Task: estimate the r²SCAN+SOC result for L12 Ni3Sn (+0.8% axial strain in the [001] direction).
Answer: volume per atom 12.6 Å³ per atom
As measured, unstrained Ni3Sn (Pm-3m) has a volume of 13.03 Å³/atom (diffraction).

Task: estimate the SevenNet-l3i5 (machine-learned potential) result for LaCuO2 [P63/mmc].
Answer: polycrystalline shear modulus in the Voigt-Reuss-Hill approximation 24.68 GPa, VRH Young's modulus 68.70 GPa, elastic constant C11 146.2 GPa, elastic constant C12 68.16 GPa, elastic constant C13 82.37 GPa and elastic constant C33 217.6 GPa

Task: estimate the PBEsol result for barium ruthenium rhodium germanide (Ba2RuRhGe2) [P-4m2, No. 115] (remark: without LO-TO splitting).
Answer: maximum zone-center phonon frequency (no LO-TO splitting) 256 cm^-1

Q: What does PBEsol give for MgHgZnCdTe4 [Cm, No. 8] ((010)-plane biaxial strain: -3%) (remark: without LO-TO splitting)?
A: The maximum zone-center phonon frequency (no LO-TO splitting) is 260 cm^-1.

Task: estimate the PET-OMat-S (machine-learned potential) result for intermetallic BaLa3Zn2 [P4mm, No. 99].
Answer: B_0 25 GPa

Task: estimate the WC result for KNa2Au3BiSb [R3m, No. 160].
Answer: frequency of the lowest Γ-point optical mode (negative values denote imaginary frequencies) 41.67 cm^-1

Task: estimate the PET-OMat-S (machine-learned potential) result for InAl2NP2 [Imm2] (remark: without LO-TO splitting).
Answer: maximum zone-center phonon frequency (no LO-TO splitting) 694 cm^-1

Task: estimate the mTASK result for FrCs4HBr4 [I4/m, No. 87] (+3% axial strain in the [100] direction).
Answer: calculated bandgap 6.54 eV

Task: estimate the HSE06 result for aluminum monoxycarbide [R-3m, No. 166] ((11-20)-plane biaxial strain: +1%).
Answer: volume per atom 10.0 Å³ per atom

Task: estimate the PBEsol result for BaSrRu4P4 [Cmmm].
Answer: B_0 98 GPa

Q: What does MACE-MPA-0 (machine-learned potential) give for intermetallic BaZn [R-3m, No. 166]?
A: The E_form is -0.18 eV/atom.

Q: What does HSE06 give for KPt2Se3 [R-3m] (on the lattice of RbPt2Se3)?
A: The calculated direct gap E_g,dir is 1.833 eV.